First-principles data

Compound & Space group & Case & expt. & Method & Remark & CBM depth below vacuum [eV] \\
\hline
scandium indium nitride (Sc4InN5) & No. 71 & (010) surface, 4.5 Å thin film & - & DFT-r2SCAN & - & 2.5 \\
Ga2In2TeSe3 & - & nanosheet & - & DFT-PBEsol & doubtful & 4.1 \\
MoW2S4Se2 & - & nanosheet & - & DFT-PBE & doubtful & 4.0 \\
sphalerite ZnSe (110) & - & 6.1 Å thin film & electron affinity 4.12 eV ((110) face, photoemission ionisation energy minus band gap) & PBEsol+D3(BJ) & - & 3.8 \\
Ge4Si3C (11-20) & No. 156 & 3.7 Å thin film & - & DFT-PBEsol & - & 4.2 \\
Bi2Sb2SeTe5 & No. 6 & nanosheet, 1-layer & - & HSE06@PBE & doubtful & 4.0 \\
CdI2-type SnSe2 & - & nanosheet, 1-layer & SnSe2 (P-3m1): electron affinity 5.18 eV (n-type) & DFT-HSE06 & - & 5.1 \\
mercury zinc selenide (Hg4ZnSe5) & No. 160 & (11-20) surface, 6.4 Å thin film & - & r2SCAN+D3(BJ) & - & 4.4 \\
rock-salt YbTe (001) & - & 15.6 Å thin film & - & DFT-r2SCAN & 4f levels left out & 2.9 \\
c-BN (110) & - & 12.8 Å thin film & BN (cubic, F-43m): electron affinity -0.3 eV & HSE06@PBE & - & 3.6 \\
gallium telluride (GaTe) & - & nanosheet & - & DFT-PBEsol & - & 3.8 \\
InBi2SbTe6 & No. 8 & nanosheet, 2 ML & - & PBE+D3(BJ) & doubtful & 4.6 \\
intermetallic Sr4PdPb (100) & No. 31 & 8.0 Å thin film & - & vdW-DF-cx & - & 1.4 \\
indium gallium arsenide (InGa2As3) & No. 119 & (100) surface, 8.3 Å thin film & - & rVV10 & - & 4.3 \\
As2Si3O9 & No. 176 & nanosheet, 1-layer & - & DFT-HSE06 & - & 1.1 \\
MgZn2O3 & P3m1 & (11-20) surface, 6.5 Å film & - & DFT-PBE & - & 3.9 \\
cubic SrF2 (311) & No. 225 & 10.6 Å thin film & - & PW91 & - & 1.7 \\
yttrium scandium nitride (YScN2) & No. 123 & (110) surface, 21.3 Å thin film & - & DFT-PBE & - & 3.2 \\
orthorhombic ZnAs (100) & - & 8.6 Å thin film & - & HSE06@PBE & - & 4.1 \\
Pb5S3SeTe (11-20) & No. 160 & 6.4 Å thin film & - & DFT-PBEsol & - & 4.0 \\
Pb4SnSe5 & R-3m & (11-20) surface, 6.6 Å film & - & DFT-PBE & - & 4.0 \\
Pb4TeSSe2 (110) & No. 99 & 6.1 Å thin film & - & DFT-HSE06 & - & 3.0 \\
alpha-quartz GeO2 (0001) & No. 152 & 5.7 Å thin film & - & DFT-PBEsol & - & 6.1 \\
cadmium magnesium oxide (CdMg3O4) & No. 8 & (010) surface, 5.1 Å thin film & - & DFT-PBE & - & 3.5 \\